Simulation summary

1. rhombohedral Bi: DFT (PBEsol) cell parameter a 4.524 Å, cell length c 11.63 Å, crystallographic density D_x 10.10 g/cm^3, mean nearest-neighbor separation 3.077 Å, shortest interatomic contact 3.077 Å [experiment: a = 4.533, c = 11.796 Å (4.2 K, X-ray diffraction), density 9.8 g/cm³ (native bismuth)]
2. IrCS4 in P21/c: SevenNet-l3i5 (machine-learned potential) E_f 0.13 eV per atom
3. Li2SnF6 in P-31m, (10-10) surface, 17.5 Å film: hybrid DFT (HSE06) calculated E_g (direct) 7.824 eV
4. GaInN2 in Pm: GFN1-xTB (tight binding) V/N 14.9 A^3/atom
5. cubic SnRb2Br6, (111) face, 6.4 Å film: DFT (PBE) calculated E_g (direct) 1.737 eV
6. SnPb5Cd2Se2Te6 in Fmmm: MACE-MPA-0 (machine-learned potential) incompressibility 41 GPa
7. CoMnSb6 in C2/m, point defect V_Sb (q = 0) (site 1 of 4), 32-atom cell: DFT (PBEsol) D(E) averaged from about 0.4 eV below to about 0.4 eV above E_F 0.521 states/eV per atom, spin polarization near E_F -44.20 %, total spin magnetic moment of the cell 8.944 μ_B, highest spin magnetic moment among all atomic sites 3.216 μ_B
8. beta-GaS in P63/mmc, neutral Ga-on-S antisite, under +0.8% of biaxial strain in the (0001) plane, 32-atom cell, Ga-rich: PBE+D3(BJ) (remark: doubtful) defect formation enthalpy ΔH_f 2.04 eV
9. Li3Al2GaO6 in P31m, (10-10) surface, 9.3 Å film: DFT (r2SCAN) calculated E_g (direct) 2.577 eV
10. Ti2WSi5Ge in C2: LAK (remark: doubtful: it includes the strain energy of another functional's geometry) E_f -0.30 eV per atom
11. Ba3S2Se in P-6m2: DFT (r2SCAN) cell parameter a 4.512 Å, cell length c 11.64 Å
12. VTiO4 in P-421m, (100) face, 6.8 Å film: vdW-DF-cx magnetic moment 0.16 μB/atom